Simulation summary

CrIr (P4/mmm) (keeping the VIr lattice) was studied in GAM, where its longitudinal sound velocity v<sub>l</sub> (polycrystalline) equals 4.502 km s⁻¹, its isotropic aggregate V<sub>S</sub> equals 2.968 km s⁻¹ and its elastic-constant Debye temperature T<sub>D</sub> equals 403.4 K. Within MACE-MPA-0 (machine-learned potential), CsBi<sub>2</sub> (Fd-3m) is found to have a longitudinal sound velocity v<sub>l</sub> (polycrystalline) of 2.469 km s⁻¹, an isotropic aggregate V<sub>S</sub> of 1.231 km s⁻¹ and an elastic-constant Debye temperature T<sub>D</sub> of 121.1 K. Experiment gives it a Debye temperature of 123 K (single crystal, calorimetric, low-temperature specific heat). NbMo15 (Pm-3m) was studied in PET-OMAD-S (machine-learned potential), where its longitudinal sound velocity v<sub>l</sub> (polycrystalline) equals 6.005 km s⁻¹, its isotropic aggregate V<sub>S</sub> equals 2.949 km s⁻¹ and its elastic-constant Debye temperature T<sub>D</sub> equals 395.8 K. Sc5AgS8 (F-43m) was studied in SevenNet-l3i5 (machine-learned potential), where its longitudinal sound velocity v<sub>l</sub> (polycrystalline) equals 5.565 km s⁻¹, its isotropic aggregate V<sub>S</sub> equals 2.479 km s⁻¹ and its elastic-constant Debye temperature T<sub>D</sub> equals 296.0 K. Within PET-OMat-S (machine-learned potential), L12 Ni<sub>3</sub>Ge (Pm-3m) (keeping the Mn<sub>3</sub>Ge lattice) is found to have a longitudinal sound velocity v<sub>l</sub> (polycrystalline) of 5.121 km s⁻¹, an isotropic aggregate V<sub>S</sub> of 2.800 km s⁻¹ and an elastic-constant Debye temperature T<sub>D</sub> of 403.6 K. Fe<sub>3</sub>MnPtNi<sub>7</sub> (Pmmm) was studied in GGA-PBEsol, where its longitudinal sound velocity v<sub>l</sub> (polycrystalline) equals 5.834 km s⁻¹, its isotropic aggregate V<sub>S</sub> equals 3.158 km s⁻¹ and its elastic-constant Debye temperature T<sub>D</sub> equals 468.4 K. Within r²SCAN, La2GaTe (R-3m) is found to have a longitudinal sound velocity v<sub>l</sub> (polycrystalline) of 3.691 km s⁻¹, an isotropic aggregate V<sub>S</sub> of 1.923 km s⁻¹ and an elastic-constant Debye temperature T<sub>D</sub> of 199.7 K. Within PET-OMat-S (machine-learned potential), Ti<sub>4</sub>Co<sub>3</sub>IrSb<sub>4</sub> (P-43m) is found to have a longitudinal sound velocity v<sub>l</sub> (polycrystalline) of 5.263 km s⁻¹, an isotropic aggregate V<sub>S</sub> of 2.925 km s⁻¹ and an elastic-constant Debye temperature T<sub>D</sub> of 371.7 K. Within PET-OMat-S (machine-learned potential), HfAgCuAl (F-43m) is found to have a longitudinal sound velocity v<sub>l</sub> (polycrystalline) of 4.137 km s⁻¹, an isotropic aggregate V<sub>S</sub> of 1.703 km s⁻¹ and an elastic-constant Debye temperature T<sub>D</sub> of 225.3 K. Within PET-OMat-S (machine-learned potential), RuPtP (F-43m) is found to have a longitudinal sound velocity v<sub>l</sub> (polycrystalline) of 5.295 km s⁻¹, an isotropic aggregate V<sub>S</sub> of 2.676 km s⁻¹ and an elastic-constant Debye temperature T<sub>D</sub> of 364.9 K. MnFe2Pb3 (Cmmm) was studied in GGA-PBEsol, where its longitudinal sound velocity v<sub>l</sub> (polycrystalline) equals 3.532 km s⁻¹, its isotropic aggregate V<sub>S</sub> equals 2.003 km s⁻¹ and its elastic-constant Debye temperature T<sub>D</sub> equals 247.7 K. Within MACE-MPA-0 (machine-learned potential), ScPtAgAl (F-43m) (on the lattice of ScPtCuAl) is found to have a longitudinal sound velocity v<sub>l</sub> (polycrystalline) of 4.885 km s⁻¹, an isotropic aggregate V<sub>S</sub> of 1.955 km s⁻¹ and an elastic-constant Debye temperature T<sub>D</sub> of 263.6 K. Within PET-OMat-S (machine-learned potential), rock-salt BaO (Fm-3m) is found to have a longitudinal sound velocity v<sub>l</sub> (polycrystalline) of 4.513 km s⁻¹, an isotropic aggregate V<sub>S</sub> of 2.542 km s⁻¹ and an elastic-constant Debye temperature T<sub>D</sub> of 300.1 K. In experiments on it, the longitudinal speed of sound is 4.489 km/s (rock salt, 280 K, adiabatic, Hill average of single-crystal constants, ultrasonic pulse), the transverse speed of sound is 2.476 km/s (rock salt, 296 K, adiabatic, Hill average of single-crystal constants, ultrasonic pulse) and the Debye temperature is 296.4 K (rock salt, 280 K, from elastic constants, Hill average of single-crystal constants). FeCoNi6 (P4/mmm) was studied in r²SCAN, where its longitudinal sound velocity v<sub>l</sub> (polycrystalline) equals 6.239 km s⁻¹, its isotropic aggregate V<sub>S</sub> equals 3.364 km s⁻¹ and its elastic-constant Debye temperature T<sub>D</sub> equals 506.4 K. Within PET-MAD-S 1.6 (machine-learned potential), KBaP (F-43m) is found to have a longitudinal sound velocity v<sub>l</sub> (polycrystalline) of 3.694 km s⁻¹, an isotropic aggregate V<sub>S</sub> of 1.984 km s⁻¹ and an elastic-constant Debye temperature T<sub>D</sub> of 198.3 K. HfAuNi<sub>4</sub> (F-43m) was studied in PET-OMat-S (machine-learned potential), where its longitudinal sound velocity v<sub>l</sub> (polycrystalline) equals 4.898 km s⁻¹, its isotropic aggregate V<sub>S</sub> equals 2.627 km s⁻¹ and its elastic-constant Debye temperature T<sub>D</sub> equals 370.5 K.